Calculated properties

formula; symmetry; case; experiment; functional; remark; result
trigonal Ga₂AlN₃; P3m1; at p = 10 GPa; -; PET-MAD-S 1.6 (machine-learned potential); -; "average lattice thermal conductivity at 300 K 175.3 W/m-K; κL (⊥ c, 300 K) 194.3 W/m-K; lattice thermal conductivity κL along c at 300 K 137.1 W/m-K; orientation-averaged phonon thermal conductivity at 300 K for isotopically pure material 200.8 W/m-K"
hexagonal SiGe; P6̄m2; -; -; PET-OMat-S (machine-learned potential); -; "average lattice thermal conductivity at 300 K 35.90 W/m-K; κL (⊥ c, 300 K) 43.86 W/m-K; lattice thermal conductivity κL along c at 300 K 19.99 W/m-K; orientation-averaged phonon thermal conductivity at 300 K for isotopically pure material 39.32 W/m-K"
orthorhombic AlBN₂; Pmc2₁; at p = 4 GPa; -; PET-OMat-S (machine-learned potential); -; "average lattice thermal conductivity at 300 K 65.11 W/m-K; orientation-averaged phonon thermal conductivity at 300 K for isotopically pure material 66.14 W/m-K"
metacinnabar (HgS); -; -; -; DFT (PBEsol); -; "average lattice thermal conductivity at 300 K 1.664 W/m-K; orientation-averaged phonon thermal conductivity at 300 K for isotopically pure material 1.669 W/m-K"
orthorhombic HgZn₃S₄; Amm2; -; -; PET-OMAD-S (machine-learned potential); -; "average lattice thermal conductivity at 300 K 3.893 W/m-K; orientation-averaged phonon thermal conductivity at 300 K for isotopically pure material 4.030 W/m-K"
wurtzite BAs; P63mc; -0.5% biaxial strain in the (10-10) plane; "unstrained BAs (F-43m): thermal conductivity 2400 W/(m K) (295 K, nanosecond TDTR with no transducer); unstrained BAs (zincblende, F-43m): thermal conductivity 11.4 W/(cm K), thermal conductivity 1300 W/(m K) (single crystal, 298 K)"; PET-OMat-S (machine-learned potential); -; "average lattice thermal conductivity at 300 K 848.4 W/m-K; κL (⊥ c, 300 K) 906.2 W/m-K; lattice thermal conductivity κL along c at 300 K 732.6 W/m-K; orientation-averaged phonon thermal conductivity at 300 K for isotopically pure material 953.6 W/m-K"
zinc-blende CdO; -; -; -; DFT (PBEsol); -; "average lattice thermal conductivity at 300 K 15.59 W/m-K; orientation-averaged phonon thermal conductivity at 300 K for isotopically pure material 16.18 W/m-K"
wurtzite ZnO; P6₃mc; -; thermal conductivity 54 W/(m K) (hexagonal, 300 K, mean over crystal axes), thermal conductivity 60 W/(m K) (wurtzite, in the basal plane), thermal conductivity 54 W/(m K) (single crystal, along c, 300 K); DFT (r2SCAN); -; "average lattice thermal conductivity at 300 K 52.78 W/m-K; κL (⊥ c, 300 K) 51.15 W/m-K; lattice thermal conductivity κL along c at 300 K 56.05 W/m-K; orientation-averaged phonon thermal conductivity at 300 K for isotopically pure material 58.78 W/m-K"
tetragonal AgIn₂AsS₂; I4̄m2; -; -; DFT (r2SCAN); -; "average lattice thermal conductivity at 300 K 1.936 W/m-K; κL (⊥ c, 300 K) 2.472 W/m-K; orientation-averaged phonon thermal conductivity at 300 K for isotopically pure material 1.940 W/m-K"
tetragonal Mg₆ZnO₇; I4/mmm; (110) biaxial strain, ε = +0.8%; -; PET-OMAD-S (machine-learned potential); -; "average lattice thermal conductivity at 300 K 16.86 W/m-K; κL (⊥ c, 300 K) 20.23 W/m-K; orientation-averaged phonon thermal conductivity at 300 K for isotopically pure material 17.72 W/m-K"
rhombohedral MgCdZn₃O₅; R3m; -; -; DFT (r2SCAN); doubtful; "average lattice thermal conductivity at 300 K 15.31 W/m-K; lattice thermal conductivity κL along c at 300 K 6.313 W/m-K"
K2MgZnF6; Fm-3m; -; -; DFT (r2SCAN); -; "average lattice thermal conductivity at 300 K 4.016 W/m-K; orientation-averaged phonon thermal conductivity at 300 K for isotopically pure material 4.032 W/m-K"
rock-salt BaTe; Fm-3m; -; -; PET-OMAD-S (machine-learned potential); -; "average lattice thermal conductivity at 300 K 6.289 W/m-K; orientation-averaged phonon thermal conductivity at 300 K for isotopically pure material 6.403 W/m-K"
orthorhombic CdTe; Pmmn; -; CdTe (F-43m): thermal conductivity 6.2 W/(m K); PET-OMat-S (machine-learned potential); -; "average lattice thermal conductivity at 300 K 1.290 W/m-K; orientation-averaged phonon thermal conductivity at 300 K for isotopically pure material 1.298 W/m-K"
cubic Li₆PO₅I; F4̄3m; -; -; DFT (r2SCAN); -; "average lattice thermal conductivity at 300 K 4.653 W/m-K; orientation-averaged phonon thermal conductivity at 300 K for isotopically pure material 4.675 W/m-K"
cubic AlN; F4̄3m; -; AlN (P63mc): thermal conductivity 170 W/(m K) (packaging material); DFT (PBEsol); -; "average lattice thermal conductivity at 300 K 278.6 W/m-K; orientation-averaged phonon thermal conductivity at 300 K for isotopically pure material 279.1 W/m-K"